[r2SCAN+rVV10] cubic CrZrBa2O6 (space group Fm-3m, cubic): density of states within about 0.4 eV of the Fermi energy = 0.323 states/eV per atom, electron spin polarization in an energy window around EF = 99.94 %, largest on-site spin moment = 1.871 μ_B
[SevenNet-0 (machine-learned potential)] orthorhombic AlAu4Pd (space group Amm2, orthorhombic) (remark: doubtful: it relaxed to a cell whose proportions differ from the given one's by over 8%): bulk modulus B0 = 141 GPa
[MACE-MPA-0 (machine-learned potential)] orthorhombic barium vanadium trisulfide (BaVS3) (space group C2221, orthorhombic): mean atomic volume = 22.1 Å³ per atom [experiment: volume 21.73 Å³/atom (diffraction)]
[HSE06] triclinic copper(II) niobate (CuNb2O6) (space group P-1, triclinic), (100) face, d_slab = 14.6 Å (remark: not the ground state): largest on-site spin moment = 0.771 μ_B
[HSEsol] cubic Zr3HfN (space group Pm-3m, cubic), neutral point defect Va_Hf, 40-atom supercell: density of states within about 0.4 eV of the Fermi energy = 0.645 states/eV per atom
[PET-OMat-S (machine-learned potential)] Mg3Sc3Pd2Au (space group P-62m), (10-10) surface, 12.4 Å film: surface formation energy = 1.05 J m-2
[HSE06] hexagonal SnPdAg2 (space group P-6m2, hexagonal), (11-20) face, d_slab = 6.0 Å: E_vac − EF = 4.35 eV
[r2SCAN] tetragonal NiCu3Ca2As4 (space group P-4m2, tetragonal), neutral point defect Cu_Ca, 30-atom supercell: mean radial shift ⟨Δr⟩ of the defect's first neighbours (negative if inward) = -0.001 Å, maximum host-atom displacement Δr_max = 0.096 Å
[HSE06] tetragonal In4SbTe3 (space group I4/mmm, tetragonal), (100) face, d_slab = 6.1 Å: E_vac − EF = 4.54 eV
[rVV10] monoclinic ThBrCl (space group P21/m, monoclinic): density of states within about 0.4 eV of the Fermi energy = 0.505 states/eV per atom
[GAM] tetragonal Ga5InP6 (space group P-4m2, tetragonal), neutral point defect In_P (site 1 of 3), 24-atom supercell, elemental reference states (remark: doubtful: it includes the strain energy of another functional's geometry): E_form = 3.72 eV
[r2SCAN+D3(BJ)] monoclinic SbGaTe3 (space group P21/m, monoclinic), two-dimensional crystal, 1 monolayer: E_vac − E_VBM = 4.90 eV
[vdW-DF-C09] tetragonal MnZn2AgS4 (space group I-42m, tetragonal), point defect In_Zn, on 1 of 8 sublattice sites: density of states within about 0.4 eV of the Fermi energy = 0.279 states/eV per atom, electron spin polarization in an energy window around EF = 98.07 %, cell spin magnetic moment = 17 μ_B, largest on-site spin moment = 3.955 μ_B
[GFN1-xTB (tight binding)] trigonal Nb2TiPtS8 (space group P3m1, trigonal), neutral point defect Pt_S (site 5 of 8), 36-atom supercell: density of states within about 0.4 eV of the Fermi energy = 0.958 states/eV per atom
[vdW-DF2] tetragonal Co2NpSi2 (space group I4/mmm, tetragonal), point defect Ge_Si, on 1 of 10 sublattice sites (remark: not the ground state; doubtful: it includes the strain energy of another functional's geometry): substitution energy E_sub = 0.54 eV
[PBEsol] hexagonal Rb3OI (space group P63/mmc, hexagonal), (11-20) face, d_slab = 11.6 Å: E_vac − E_CBM = 1.15 eV
[HISS] monoclinic Sn5S6 (space group C2/m, monoclinic), (010) face, d_slab = 11.2 Å: E_vac − E_CBM = 4.14 eV
[HSE06] CaZnP (space group C2/m) (remark: doubtful: it includes the strain energy of another functional's geometry): E_form = -0.82 eV/atom
[r2SCAN] ZrCo4Au (space group F-43m), Pt substituting for Co, 1 in 16: a-axis lattice constant = 6.905 Å, avg. dopant–NN distance (6 neighbors) = 2.548 Å, per-atom volume change ΔV/V0 = 1.967 %
[PBEsol] CuCdGaS3 (space group Cm): Voigt–Reuss–Hill shear modulus = 27.75 GPa, Hill Young's modulus EH = 74.27 GPa, ν_VRH = 0.338, vL (polycrystal) = 4.924 km s⁻¹, speed of sound (shear waves, polycrystal) = 2.436 km s⁻¹
[r2SCAN] orthorhombic Co2TaB4 (space group Immm, orthorhombic), (001) face, d_slab = 12.4 Å: density of states within about 0.2 eV of the Fermi energy = 0.448 states/eV per atom
[GW (G0W0@r2SCAN)] SrLiAgO2 (space group P-4m2): computed electronic band gap = 3.20 eV
[HSE06] V2O3F3 (space group P1), Mo substituting for V (site 1 of 4), 1 in 12: substitution energy E_sub = 1.40 eV
[r2SCAN] SrBe2N2 (space group I4/mcm): computed smallest direct gap = 2.463 eV